First-principles data

BaSiN₂O₈ (C2/m) | PBEsol | E_form: -1.2 eV per atom
Tl2Ni3Se4 (Fmmm), +2.4% shear strain between [010] and [100] | SevenNet-0 (machine-learned potential) (remark: doubtful: it relaxed to a cell whose proportions differ from the given one's by over 8%) | E_strain: 0.115 meV per atom | shear stress σs: 0.070 GPa
MoRu₄Al₃ (Fmmm) | r2SCAN | N(E) within ~0.4 eV of EF: 0.397 states/eV per atom
strontium zirconate (Cmcm), shear strain of +3.6% between the [100] and [001] directions | rigid-ion Morse (force field) | E_strain: 4.313 meV per atom | shear stress σs: 2.730 GPa
Fe₂NiB (Pnma) | PBEsol | net spin moment: 1.0 μB/atom
LaCuF₆ (R3̄m), lattice parameters set to AcCuF₆ values | mBJ | net spin moment: 0.2 μB/atom
A15 Ti3Ir (Pm-3n) | HSE06 | volume per atom: 15 Å3/atom [expt.: volume 15.64 Å³/atom (diffraction)]
HfWN (P4/nmm) | HSE06 | E_form: -1.1 eV per atom